DFT results

In experiments on LuO4Ta (P2/c), the volume is 11.92 Å³/atom (diffraction). We ran r²SCAN on fergusonite LuO4Ta in C2/c and found that its cell volume per atom is 11.8 Å³ per atom.
We ran PET-OMAD-S (machine-learned potential) on triclinic ordered ZrTaPt2Si0.5Ge1.5 in P1 (2 + 2 superlattice) and found that its cell volume per atom is 16.0 Å³ per atom.
When trigonal ordered Sr0.5Ca0.5AuBi in P3m1 (1 + 1 superlattice) is calculated with PBEsol, the cell volume per atom is 26.8 Å³ per atom.
Experiment gives AuTi3 (Pm-3m) a volume of 17.83 Å³/atom (diffraction). We ran PET-OMat-S (machine-learned potential) on tetragonal AuTi3 in P4/mmm and found that its cell volume per atom is 17.1 Å³ per atom.
We ran PBEsol on orthorhombic B2VW in Imm2 and found that its cell volume per atom is 10.3 Å³ per atom.
When monoclinic CuNiP4U2 in P2_1/m (2 + 2 superlattice) is calculated with PBEsol, the cell volume per atom is 15.6 Å³ per atom.
We ran PBEsol on cubic TaTi in Pm-3m (1 + 1 superlattice) and found that its cell volume per atom is 16.9 Å³ per atom.
When CoIr2Si2 in P-3m1 is calculated with r²SCAN, the cell volume per atom is 13.2 Å³ per atom.
When cubic AuHfIn in F-43m is calculated with WC, the cell volume per atom is 21.8 Å³ per atom.
We ran r²SCAN on Na2SrCaSb2 in P-4m2 (2 + 2 superlattice) and found that its cell volume per atom is 35.2 Å³ per atom.
In the lab, MoPt2 (Immm) shows a volume of 14.77 Å³/atom (diffraction). We ran SG4 on tetragonal MoPt2 in I4/mmm and found that its cell volume per atom is 14.9 Å³ per atom.
When monoclinic Br2Cl2LiTl in Cm (1 + 1 superlattice) is calculated with rev-vdW-DF2, the cell volume per atom is 26.2 Å³ per atom.
We ran SevenNet-l3i5 (machine-learned potential) on tetragonal ordered Hf0.5Ti0.5Fe4Zn in P-4m2 (2 + 2 superlattice) and found that its cell volume per atom is 12.6 Å³ per atom.
We ran HSE06 on orthorhombic Al3Nb2Pt3 in Pmmn (2 + 2 superlattice) and found that its cell volume per atom is 15.6 Å³ per atom.
We ran PBEsol on CaPd2SnSi in I4mm and found that its cell volume per atom is 19.5 Å³ per atom.
When rhombohedral SSeTa in R-3m (4 + 4 superlattice) is calculated with rev-vdW-DF2, the cell volume per atom is 20.7 Å³ per atom.
Experiment gives CaSnO3 (Pm-3m) a volume of 10.97 Å³/atom (diffraction). We ran PBEsol on CaSnO3 in Cmcm and found that its cell volume per atom is 12.1 Å³ per atom.
We ran r²SCAN on Rh5Sn in Cmmm and found that its cell volume per atom is 14.7 Å³ per atom.
When rhombohedral AlCa2La2Zn2 in R-3m (2 + 2 superlattice) is calculated with PBEsol, the cell volume per atom is 27.1 Å³ per atom.
When orthorhombic ordered Sn0.5Ge0.5O2 in Pmma (2 + 2 superlattice) is calculated with PBEsol, the cell volume per atom is 12.2 Å³ per atom.
We ran r²SCAN+rVV10 on Sn2ZnCdTe4 in P3m1 (1 + 1 superlattice) and found that its cell volume per atom is 34.7 Å³ per atom.
In the lab, AlCu (C2/m) shows a volume of 14.03 Å³/atom (diffraction). We ran PBEsol on cubic AlCu in Pm-3m and found that its cell volume per atom is 13.0 Å³ per atom.
When monoclinic Ir4LiMgSn4 in P2_1/m (2 + 2 superlattice) is calculated with PBEsol, the cell volume per atom is 18.3 Å³ per atom.
When tetragonal BaHgSnSr in P4/mmm (1 + 1 superlattice) is calculated with r²SCAN, the cell volume per atom is 34.9 Å³ per atom.
When tetragonal Co2Ga4Mn in P4/mmm is calculated with PBEsol, the cell volume per atom is 13.0 Å³ per atom.
We ran PET-OMat-S (machine-learned potential) on eta-CFe2 and found that its cell volume per atom is 9.5 Å³ per atom.
We ran r²SCAN on rhombohedral Br3Cl3GeLiNaPb in R3 (1 + 1 superlattice) and found that its cell volume per atom is 28.5 Å³ per atom.
When tetragonal CoFe2Ni4W in P4/mmm (2 + 2 superlattice) is calculated with PBEsol, the cell volume per atom is 11.0 Å³ per atom.
We ran OFR2 on tetragonal Ni3W in P4/mmm and found that its cell volume per atom is 11.7 Å³ per atom.
When cubic CZr4 in Pm-3m is calculated with BEEF-vdW, the cell volume per atom is 19.8 Å³ per atom.
When hexagonal GaIr4PbSn2 in P-6m2 (1 + 1 superlattice) is calculated with SCAN+rVV10, the cell volume per atom is 18.6 Å³ per atom.
When tetragonal CuLaNiSi2 in P4/nmm is calculated with PBEsol, the cell volume per atom is 16.1 Å³ per atom.